Computed values

We ran Stillinger-Weber (force field) on CdZnSSe [Pmm2] (-0.8% uniaxial strain along [001]) and found that its E$_{strained}$ − E$_{unstrained}$ is 0.359 meV/atom and its longitudinal stress in uniaxial tension (+) or compression (−) is -0.604 GPa.

We ran GW (G0W0@PBEsol) on B6N5P [R3] (-3.6% biaxial strain in the (0001) plane) and found that its theoretical energy gap is 4.3 eV.

We ran PET-OMat-S+D3(BJ) (machine-learned potential) on PbZnI$_{4}$ [P3m1] and found that its VRH shear modulus G is 5.13 GPa, its VRH Young's modulus is 13.90 GPa, its elastic tensor component C$_{11}$ is 28.97 GPa, its elastic tensor component C$_{12}$ is 19.74 GPa, its elastic tensor component C$_{13}$ is 7.04 GPa and its elastic tensor component C$_{33}$ is 22.61 GPa.

When ordered HgTe$_{0.5}$S$_{0.5}$ [R$\bar{3}$m] is calculated with r2SCAN meta-GGA (remark: doubtful), the length of lattice vector c is 20.47 Å.

When rock-salt MgSe [Fm-3m] is calculated with GW (G0W0@PBEsol), the theoretical minimum direct energy gap is 3.884 eV. In the lab, MgSe (zincblende, F-43m) shows a band gap of 4.0 eV.

When BaMoO$_{3}$ [Pm$\bar{3}$m] (pressure: 20 GPa) is calculated with PBE+SOC, the theoretical energy gap is 0.0 eV.

We ran r2SCAN meta-GGA on In [I41/amd] and found that its mean atomic volume is 28 Å^3/atom. As measured, In (I4/mmm) has a volume of 25.49 Å³/atom (diffraction).

We ran MACE-MPA-0 (machine-learned potential) on TiTaAlC [P$\bar{3}$m1] (P$\bar{3}$m1 configuration, 17% heteroatomic pairs) and found that its total energy with respect to the P$\bar{3}$m1 configuration with 0% unlike-atom pairs is -4.399 meV/atom.

We ran vdW-DF-cx on MgZnO2 [P4/mmm] (-1.5% biaxial strain in the (001) plane) and found that its lowest optical-branch frequency at the BZ center (negative for an imaginary mode) is 186.8 cm^-1.

We ran rev-vdW-DF2 on Pd$_{3}$Nb$_{2}$Se$_{8}$ [Pbam] (+2% (001) biaxial strain, out-of-plane dimension fixed) and found that its theoretical minimum direct energy gap is 0.700 eV.

We ran MS2 on GeSiO4 [P-4m2] (at 5 GPa) and found that its theoretical minimum direct energy gap is 3.705 eV.

When Heusler VFe$_{2}$Al is calculated with revPBE, the bulk modulus B$_{0}$ is 209 GPa.

We ran MACE-MPA-0 (machine-learned potential) on Fe3Co6InAl2 [Immm] and found that its VRH shear modulus G is 88.63 GPa and its VRH Young's modulus is 232.0 GPa.

When In4Sb3Bi [P-4m2] is calculated with DFT (PBE), the mean atomic volume is 37 Å^3/atom.

When HfSSe [P3m1] is calculated with DFT-LDA, the VRH shear modulus G is 30.81 GPa, the VRH Young's modulus is 74.91 GPa, the elastic tensor component C$_{11}$ is 142.3 GPa, the elastic tensor component C$_{12}$ is 28.53 GPa and the elastic tensor component C$_{13}$ is 11.37 GPa.

When CuZn7C2 [P4/mmm] is calculated with r2SCAN meta-GGA (remark: doubtful: it includes the strain energy of another functional's geometry), the formation enthalpy is 0.6 eV/atom.

When normal spinel Mg2SnO4 [Fd-3m] is calculated with DFT (PBE), the mean atomic volume is 12 Å^3/atom.

When TaNb$_{5}$N$_{6}$ [C2/m] (-1% (001) biaxial strain) is calculated with DFT (PBEsol), the unit-cell parameter a is 15.90 Å, the b-axis lattice constant is 3.045 Å, the length of lattice vector c is 5.446 Å, the calculated density is 9.721 g/cm^3, the average nearest-neighbor distance ⟨d$_{NN}$⟩ is 2.146 Å and the shortest bond length from N to its first coordination sphere is 2.093 Å.

We ran rev-vdW-DF2 on Ta$_{2}$O$_{5}$ [Cmmm] (+1% (001) biaxial strain, out-of-plane dimension fixed) and found that its hole effective mass (harmonic mean over directions) is 2.076 m_0, its E$_{strained}$ − E$_{unstrained}$ is 4.840 meV/atom and its average in-plane stress (tensile positive) is 5.504 GPa.

We ran r2SCAN meta-GGA on rock-salt InSb [Fm-3m] (+1% biaxial strain in the (001) plane) (remark: without LO-TO splitting) and found that its highest optical phonon frequency at Γ is 109 cm^-1. In experiments on unstrained InSb (F-43m), the highest zone-centre phonon is 184.8 cm⁻¹.

When an atomically thin sheet of Zr$_{3}$Cl$_{4}$F$_{2}$ (+1.5% in-plane uniaxial strain perpendicular to the shortest lattice vector, other dimensions fixed) is calculated with HSE06@PBE, the theoretical energy gap is 1.7 eV.

We ran DFT (PBEsol) on Ba2MnVO6 [Pmm2] and found that its net magnetic moment μ is 0.4 μB/atom.

When ZnSe$_{2}$ [P$\bar{3}$m1] is calculated with PBE+D3(BJ), the formation enthalpy is -0.1 eV/atom.

When alpha-Ta$_{5}$Si$_{3}$ (+1.6% (001) biaxial strain) is calculated with PET-OMat-S (machine-learned potential), the E$_{strained}$ − E$_{unstrained}$ is 10.13 meV/atom and the average in-plane stress (tensile positive) is 6.264 GPa.